Computed values

compound & symmetry & case & functional & remark & volume [Å³/atom] & measured \\
\hline
post-perovskite calcium stannate & - & - & r2SCAN & - & 12.2 & CaSnO3 (Pm-3m): volume 10.97 Å³/atom (diffraction) \\
Ti4AlGaO2 & P-3m1, No. 164 & superlattice with a 2 + 2 repeat & r2SCAN & - & 12.7 & - \\
Sc2HfTl & P4/mmm, No. 123 & - & PET-OMat-S (machine-learned potential) & - & 23.3 & - \\
BaSrSe4Te2 & P-4, No. 81 & superlattice with a 1 + 1 repeat & HSE06 & - & 28.8 & - \\
Gd2SbO2 & I4/mmm, No. 139 & - & HSE06 & - & 20.3 & - \\
LaCuSi & P63/mmc, No. 194 & - & PBEsol & - & 20.7 & volume 21.41 Å³/atom (diffraction) \\
Cs2CeI5Br & Cm & - & MACE-MPA-0+D3(BJ) (machine-learned potential) & - & 44.9 & - \\
YLuLa6O2 & Pmma, No. 51 & superlattice with a 2 + 2 repeat & SevenNet-l3i5 (machine-learned potential) & - & 27.8 & - \\
3R-NbSe2 & R3m & - & rev-vdW-DF2 & - & 22.4 & volume 21.62 Å³/atom (diffraction) \\
BaSrAg4Al2 & Amm2 & 1 + 1 superlattice & r2SCAN & - & 25.1 & - \\
Sc6Ru4FeCo & Pmma, No. 51 & superlattice with a 2 + 2 repeat & PBEsol & - & 15.6 & - \\
Li2AgAuP4 & P1, No. 1 & superlattice with a 2 + 2 repeat & PBEsol & - & 17.1 & - \\
Rb2Al2AsP & P2/c, No. 13 & superlattice with a 2 + 2 repeat & r2SCAN & - & 26.9 & - \\
SrMg2Sn2 & I4/mmm, No. 139 & - & PET-OMat-S (machine-learned potential) & - & 28.8 & - \\
YLuAg2Te4 & P-3m1, No. 164 & superlattice with a 2 + 2 repeat & PET-OMat-S (machine-learned potential) & - & 28.6 & - \\
TaCuNiPd & Pmm2 & 2 + 2 superlattice & r2SCAN & - & 13.5 & - \\
TaNbIr6 & P-6m2, No. 187 & superlattice with a 1 + 1 repeat & mBEEF & - & 14.3 & - \\
Ag2SnP2 & P-3m1, No. 164 & - & PBEsol & - & 19.1 & - \\
MgGeSbAs & I212121 & 1 + 1 superlattice & PET-MAD-S 1.6 (machine-learned potential) & - & 27.9 & - \\
LaRu2AsSi & I4mm, No. 107 & - & r2SCAN & - & 18.2 & - \\
Cs6TeSe5 & P31m & - & r2SCAN & - & 46.7 & - \\
cesium manganese bromide & P63/mmc, No. 194 & - & PBEsol & not the ground state & 31.5 & volume 32.76 Å³/atom (diffraction) \\
Mg5Cd5Y2 & Pmmm, No. 47 & superlattice with a 1 + 1 repeat & PET-OMat-S (machine-learned potential) & - & 23.5 & - \\
GeZrO3 & R3m & - & r2SCAN & - & 14.4 & - \\
Ti4Sn2CP & P-6m2 & 2 + 2 superlattice & PET-OMat-S (machine-learned potential) & - & 16.5 & - \\
W2RhAg & P4/mmm & - & r2SCAN & - & 15.4 & - \\
LiBSe2 & I-42d, No. 122 & - & r2SCAN & - & 17.7 & - \\
ditungsten carbide & Pbcn, No. 60 & - & r2SCAN & - & 12.5 & - \\
Ti6ZnSn & P4/mmm, No. 123 & superlattice with a 2 + 2 repeat & PBEsol & - & 16.4 & - \\
Ta2WTi & P4/mmm & - & HSE06 & - & 17.3 & - \\
CoIr2PdGe4 & Pm & - & PBEsol & - & 14.9 & - \\
Pd2NiPtSi2 & P-4m2, No. 115 & superlattice with a 1 + 1 repeat & HSE06 & - & 13.6 & - \\